According to DFT-PBEsol, rhombohedral Sb ((0001) biaxial strain, ε = +2.4%) has a calculated band gap of 0.00 eV. Experiment gives unstrained Sb (amorphous) a band gap of 0.1 eV.

At the DFT-PBEsol level, trigonal HfSi2CGe2 (P3m1) (remark: doubtful: the cells may differ in a second way, such as a distortion that only some of them made, so their differences needn't come from the stated change) shows a V/N of 16.2 Å³ per atom.

According to DFT-PBE, EuCO3 (R3m) (at 6 GPa) has a relative volume change of -9.936 %.

At the DFT-PBEsol level, GaAlN2 (Pna21) shows an energy difference ΔE with respect to the P2/m phase of -294.5 meV atom⁻¹.

According to DFT (LDA), Si2GeSn (R3m) (-3% biaxial strain in the (10-10) plane) has an electronic DOS in a window of about ±0.2 eV centered on the Fermi energy of 0.082 states/eV per atom.

According to DFT-PBE, a 2D slab of ZrS2 (uniaxial strain of +1% parallel to the shortest primitive vector) has a conduction band minimum below the vacuum level of 5.25 eV.

According to MACE-MPA-0 (machine-learned potential), orthorhombic Cs2AuInI6 (Pmn21) has a min. optical phonon freq. at Γ (imag. as negative) of -37.61 cm-1.

According to DFT-PBEsol, monoclinic Zr3Ti4N7 (C2/m) has a bulk modulus K of 274 GPa.

According to DFT (LDA), GeBi2Sb2Te7 (P-3m1) (+1% biaxial strain in the (0001) plane) has an energy relative to the unstrained structure of 1.484 meV atom⁻¹ and an average in-plane normal stress (+ tensile, − compressive) of 0.758 GPa.

At the BLYP level, layered LiCoO2 (R-3m) ((11-20) biaxial strain, ε = -0.5%) (remark: without LO-TO splitting) shows a maximum zone-center phonon frequency (no LO-TO splitting) of 560 cm-1. When unstrained LiCoO2 (rhombohedral layered, R-3m) is measured, the highest zone-centre phonon is 595 cm⁻¹ (Raman spectroscopy).

At the DFT-PBE level, trigonal GaAl2 (P-3m1) shows a V/N of 17.1 Å³ per atom.

At the PBE+D3(BJ) level, hexagonal WPI (P-6m2) shows a formation energy per atom of 0.20 eV atom⁻¹.